1. orthorhombic Nb3VCN2 (Immm, no. 71): r2SCAN+rVV10 cell volume per atom 11.5 Å³ per atom
2. hexagonal BaPt3Ge2 (P6/mmm, no. 191): r2SCAN meta-GGA cell volume per atom 19.7 Å³ per atom
3. Ca3YAu4Li4 (Cm): r2SCAN meta-GGA cell volume per atom 21.6 Å³ per atom
4. trigonal Sn4Se5Te3 (P3m1, no. 156): rVV10 lowest optical-branch frequency at the BZ center (negative for an imaginary mode) -78.10 cm^-1
5. trigonal In7Sn2 (P-31m, no. 162): HSE12s incompressibility 44 GPa
6. ScAl3N4 (R3m), +1.5% biaxial strain in the (0001) plane: r2SCAN meta-GGA total (electronic + ionic) dielectric constant 9.7 [measured: Sc0.25Al0.75N (alloy, wurtzite, P63mc): static permittivity = 22 (film, along c, 300 K, capacitance-voltage)]
7. rhombohedral ScLiGa2 (R-3m, no. 166): DFT (PBEsol) lowest optical-branch frequency at the BZ center (negative for an imaginary mode) 150.7 cm^-1, basal-plane ρe-ph at 300 K 33.88 μΩ cm, ρph(300 K) along c 25.64 μΩ cm, electron-phonon coupling constant λ 0.417, electron mean free path (EMFP) at 300 K 6.397 nm
8. SrInAs (P3m1): PET-OMat-S (machine-learned potential) incompressibility 35 GPa
9. orthorhombic HgCd3O4 (Pmmm, no. 47): PET-OMat-S (machine-learned potential) ω_max(Γ) of the simulation cell 394.6 cm^-1
10. orthorhombic La2Ir2Ni (Immm, no. 71): PET-OMat-S (machine-learned potential) cell volume per atom 21.2 Å³ per atom
11. trigonal In6PAs3Sb2 (P3m1, no. 156): DFT (PBEsol) formation energy from the elements -0.12 eV atom⁻¹
12. tetragonal MoRh6Al (P4/mmm, no. 123): PET-OMAD-S (machine-learned potential) elastic stiffness constant C44 185.6 GPa, Voigt-Reuss-Hill Poisson ratio ν_VRH 0.263, polycrystalline longitudinal sound velocity 6.252 km s⁻¹, S-wave velocity of the polycrystalline material 3.545 km s⁻¹, Debye temperature from elastic constants 491.7 K
13. monoclinic GaAlB2N4 (Pm, no. 6): mTASK conduction-band effective mass 0.40 m0
14. tetragonal LaYV2O8 (I-4, no. 82): HISS calculated minimum direct energy gap 5.249 eV
15. monoclinic Ta2CrMn2Fe (C2/m, no. 12): vdW-DF-cx (remark: doubtful: it includes the strain energy of another functional's geometry) formation energy from the elements -0.20 eV atom⁻¹
16. tetragonal Cu6Zn2N (P4/mmm, no. 123): r2SCAN meta-GGA calculated density 8.170 g cm⁻³, ⟨dNN⟩ 2.208 Å, a 3.727 Å, cell parameter along the c axis 7.698 Å, average distance from the Cu site to its first coordination shell 2.453 Å
17. beta-MoGe2 (I4/mmm), +0.8% uniaxial strain along [001]: DFT (PBEsol) cell volume per atom 14.9 Å³ per atom [measured: unstrained MoGe2 (Pnma): volume = 15.65 Å³/atom (diffraction)]
18. monoclinic AuBiO2 (P2_1/m, no. 11): MACE-MPA-0 (machine-learned potential) formation energy from the elements -0.87 eV atom⁻¹
19. hexagonal Sc3Ir2In3 (P-62m, no. 189): r2SCAN meta-GGA calculated bandgap energy 0.00 eV
20. orthorhombic FePtNi2 (F222, no. 22): PBEsol+DMFT maximum dynamically screened moment of a d shell in the paramagnetic state 2.619 μB, max. instantaneous d moment 2.829 μB
21. L12 NbRu3, under biaxial strain of -0.8% in the (111) plane: DFT (PBEsol) (remark: without LO-TO splitting) highest-frequency Γ mode without LO–TO splitting 218 cm^-1
22. hexagonal Ta2Nb2VN5 (P-6m2, no. 187): DFT (PBEsol) formation energy from the elements -1.31 eV atom⁻¹
23. monoclinic Hf3ZrO8 (C2/m, no. 12): GAM cell volume per atom 12.8 Å³ per atom
24. RhPt5 (Cmmm), -1.5% biaxial strain in the (010) plane: MACE-MPA-0 (machine-learned potential) cell volume per atom 15.3 Å³ per atom